Simulation summary

In4PAs2Sb [Pmm2, #25] by DFT-PBEsol (remark: doubtful: two programs disagree under PBEsol) => lattice thermal conductivity at 300 K, averaged over x, y and z 11.24 W m-1 K-1
Be2SSe [I-42d, #122], [100] axis strained uniaxially by +1.6% by PET-OMAD-S+D3(BJ) (machine-learned potential) => lattice thermal conductivity at 300 K, averaged over x, y and z 63.38 W m-1 K-1, lattice thermal conductivity perpendicular to the c axis at 300 K 63.27 W m-1 K-1, c-axis lattice thermal conductivity at 300 K 63.60 W m-1 K-1, mean phonon thermal conductivity κ_ph at 300 K, excluding phonon-isotope scattering 82.86 W m-1 K-1
zinc oxide by DFT (r2SCAN) => lattice thermal conductivity at 300 K, averaged over x, y and z 48.00 W m-1 K-1, lattice thermal conductivity perpendicular to the c axis at 300 K 45.37 W m-1 K-1, c-axis lattice thermal conductivity at 300 K 53.26 W m-1 K-1, mean phonon thermal conductivity κ_ph at 300 K, excluding phonon-isotope scattering 53.37 W m-1 K-1; vs lab value: thermal conductivity 60 W/(m K) (300 K), thermal conductivity 60 W/(m K) (wurtzite, in the basal plane), thermal conductivity 54 W/(m K) (single crystal, along c, 300 K)
Cd4TeS3 [P-43m] by PET-OMAD-S (machine-learned potential) => lattice thermal conductivity at 300 K, averaged over x, y and z 5.811 W m-1 K-1, mean phonon thermal conductivity κ_ph at 300 K, excluding phonon-isotope scattering 5.918 W m-1 K-1
Ga2PN [Pmc21, #26] by DFT-PBEsol => lattice thermal conductivity at 300 K, averaged over x, y and z 57.56 W m-1 K-1, mean phonon thermal conductivity κ_ph at 300 K, excluding phonon-isotope scattering 59.47 W m-1 K-1
layered lithium niobite, [11-20] axis strained uniaxially by +3% by DFT (r2SCAN) => lattice thermal conductivity at 300 K, averaged over x, y and z 16.79 W m-1 K-1, lattice thermal conductivity perpendicular to the c axis at 300 K 22.98 W m-1 K-1, c-axis lattice thermal conductivity at 300 K 4.418 W m-1 K-1, mean phonon thermal conductivity κ_ph at 300 K, excluding phonon-isotope scattering 17.05 W m-1 K-1
hexagonal lithium zinc antimonide [P63mc, #186] by PET-OMat-S (machine-learned potential) => lattice thermal conductivity at 300 K, averaged over x, y and z 1.551 W m-1 K-1, lattice thermal conductivity perpendicular to the c axis at 300 K 1.400 W m-1 K-1, c-axis lattice thermal conductivity at 300 K 1.854 W m-1 K-1, mean phonon thermal conductivity κ_ph at 300 K, excluding phonon-isotope scattering 1.556 W m-1 K-1
Al5AsSb4 [R3m], at 2 GPa by PET-MAD-S 1.6 (machine-learned potential) => lattice thermal conductivity at 300 K, averaged over x, y and z 28.78 W m-1 K-1, lattice thermal conductivity perpendicular to the c axis at 300 K 31.27 W m-1 K-1, mean phonon thermal conductivity κ_ph at 300 K, excluding phonon-isotope scattering 29.21 W m-1 K-1
fluorite-type SrCl2 [Fm-3m] by PET-OMat-S+D3(BJ) (machine-learned potential) => lattice thermal conductivity at 300 K, averaged over x, y and z 2.746 W m-1 K-1, mean phonon thermal conductivity κ_ph at 300 K, excluding phonon-isotope scattering 2.765 W m-1 K-1; vs lab value: thermal conductivity 2.2074 W/(m K) (ceramic, 299.01 K, 99% dense, hot pressed with 3 vol% TiO2, corrected for radiation and TiO2, radial heat flow)
Al2SrC2 [P-3m1, #164], -0.5% equibiaxial strain in (0001) by PET-OMat-S (machine-learned potential) => lattice thermal conductivity at 300 K, averaged over x, y and z 18.54 W m-1 K-1, lattice thermal conductivity perpendicular to the c axis at 300 K 22.32 W m-1 K-1, c-axis lattice thermal conductivity at 300 K 10.97 W m-1 K-1, mean phonon thermal conductivity κ_ph at 300 K, excluding phonon-isotope scattering 18.73 W m-1 K-1
Al2InN3 [P3m1, #156] by PET-OMat-S (machine-learned potential) => lattice thermal conductivity at 300 K, averaged over x, y and z 70.74 W m-1 K-1, lattice thermal conductivity perpendicular to the c axis at 300 K 85.69 W m-1 K-1, c-axis lattice thermal conductivity at 300 K 40.83 W m-1 K-1, mean phonon thermal conductivity κ_ph at 300 K, excluding phonon-isotope scattering 71.19 W m-1 K-1
ScNiAs [F-43m], -1% biaxial strain in the (001) plane by PET-OMat-S (machine-learned potential) => lattice thermal conductivity at 300 K, averaged over x, y and z 14.95 W m-1 K-1, lattice thermal conductivity perpendicular to the c axis at 300 K 15.18 W m-1 K-1, c-axis lattice thermal conductivity at 300 K 14.50 W m-1 K-1, mean phonon thermal conductivity κ_ph at 300 K, excluding phonon-isotope scattering 15.41 W m-1 K-1
SnSi4 [R-3m, #166] by PET-OMat-S (machine-learned potential) => lattice thermal conductivity at 300 K, averaged over x, y and z 35.95 W m-1 K-1, lattice thermal conductivity perpendicular to the c axis at 300 K 44.65 W m-1 K-1, c-axis lattice thermal conductivity at 300 K 18.56 W m-1 K-1, mean phonon thermal conductivity κ_ph at 300 K, excluding phonon-isotope scattering 39.36 W m-1 K-1
α-GeTe [R3m], at 1 GPa by DFT-PBEsol (remark: doubtful) => lattice thermal conductivity at 300 K, averaged over x, y and z 4.869 W m-1 K-1, lattice thermal conductivity perpendicular to the c axis at 300 K 5.101 W m-1 K-1, mean phonon thermal conductivity κ_ph at 300 K, excluding phonon-isotope scattering 4.980 W m-1 K-1; vs lab value: GeTe (R3m) at ambient pressure: thermal conductivity 1.75 W/(m K) (polycrystal, 295 K, less the electrons' part, laser flash), thermal conductivity 8 W/(m K) (300 K)
CuBiSeO [P4/nmm, #129], at a pressure of 3 GPa by DFT-PBEsol (remark: doubtful) => lattice thermal conductivity at 300 K, averaged over x, y and z 2.462 W m-1 K-1, lattice thermal conductivity perpendicular to the c axis at 300 K 3.000 W m-1 K-1, c-axis lattice thermal conductivity at 300 K 1.386 W m-1 K-1, mean phonon thermal conductivity κ_ph at 300 K, excluding phonon-isotope scattering 2.465 W m-1 K-1; vs lab value: CuBiSeO (P4/nmm): thermal conductivity 0.52 W/(m K) (298 K, lattice part, undoped, electronic part subtracted via Wiedemann-Franz); CuBiSeO (P4/nmm) at ambient pressure: thermal conductivity 0.99 W/(m K); CuBiSeO (P4/nmm) at ambient pressure: thermal conductivity 1.3 W/(m K) (polycrystal, 97.5% dense, 295 K, less the electrons' part, laser flash with Debye-model heat capacity)
Al2GaBN4 [I-42m, #121], at a pressure of 3 GPa by PET-MAD-S 1.6 (machine-learned potential) => lattice thermal conductivity at 300 K, averaged over x, y and z 75.33 W m-1 K-1, lattice thermal conductivity perpendicular to the c axis at 300 K 80.50 W m-1 K-1, c-axis lattice thermal conductivity at 300 K 64.98 W m-1 K-1, mean phonon thermal conductivity κ_ph at 300 K, excluding phonon-isotope scattering 78.85 W m-1 K-1
PbCu2O2 [C2/c, #15] by DFT-PBEsol (remark: doubtful) => lattice thermal conductivity at 300 K, averaged over x, y and z 2.220 W m-1 K-1, mean phonon thermal conductivity κ_ph at 300 K, excluding phonon-isotope scattering 2.229 W m-1 K-1
SnSSe [I212121, #24] by DFT (r2SCAN) (remark: doubtful) => lattice thermal conductivity at 300 K, averaged over x, y and z 1.569 W m-1 K-1, mean phonon thermal conductivity κ_ph at 300 K, excluding phonon-isotope scattering 1.594 W m-1 K-1
cubic magnesium peroxide, -2% equibiaxial strain in (001) by PET-OMat-S (machine-learned potential) => lattice thermal conductivity at 300 K, averaged over x, y and z 31.12 W m-1 K-1, mean phonon thermal conductivity κ_ph at 300 K, excluding phonon-isotope scattering 32.56 W m-1 K-1
zinc selenide, [111] axis strained uniaxially by -1.5% by DFT (r2SCAN) => lattice thermal conductivity at 300 K, averaged over x, y and z 20.63 W m-1 K-1, lattice thermal conductivity perpendicular to the c axis at 300 K 20.23 W m-1 K-1, c-axis lattice thermal conductivity at 300 K 21.41 W m-1 K-1, mean phonon thermal conductivity κ_ph at 300 K, excluding phonon-isotope scattering 21.88 W m-1 K-1; vs lab value: unstrained ZnSe (F-43m): thermal conductivity 18 W/(m K) (polycrystal, CVD), thermal conductivity 0.19 W/(cm K) (298 K); unstrained ZnSe (cubic, F-43m): thermal conductivity 18 W/(m K) (single crystal)
LiNbO3-type zinc metagermanate by DFT-PBEsol => lattice thermal conductivity at 300 K, averaged over x, y and z 9.834 W m-1 K-1, lattice thermal conductivity perpendicular to the c axis at 300 K 9.713 W m-1 K-1, c-axis lattice thermal conductivity at 300 K 10.07 W m-1 K-1, mean phonon thermal conductivity κ_ph at 300 K, excluding phonon-isotope scattering 10.02 W m-1 K-1
zinc-blende GaAs [F-43m] by PET-OMat-S (machine-learned potential) => lattice thermal conductivity at 300 K, averaged over x, y and z 30.84 W m-1 K-1, mean phonon thermal conductivity κ_ph at 300 K, excluding phonon-isotope scattering 31.45 W m-1 K-1; vs lab value: thermal conductivity 0.44 W/(cm K), or 44 W/(m K)
Al3GaN4 [C2/m, #12], -3% equibiaxial strain in (001) by DFT-PBEsol (remark: doubtful: two programs disagree under PBEsol) => lattice thermal conductivity at 300 K, averaged over x, y and z 31.22 W m-1 K-1
AlGaN2 [P4/nmm, #129], +4.5% shear, axes [110] and [001] by PET-MAD-S 1.6 (machine-learned potential) => lattice thermal conductivity at 300 K, averaged over x, y and z 13.01 W m-1 K-1, lattice thermal conductivity perpendicular to the c axis at 300 K 14.35 W m-1 K-1, c-axis lattice thermal conductivity at 300 K 10.33 W m-1 K-1, mean phonon thermal conductivity κ_ph at 300 K, excluding phonon-isotope scattering 13.08 W m-1 K-1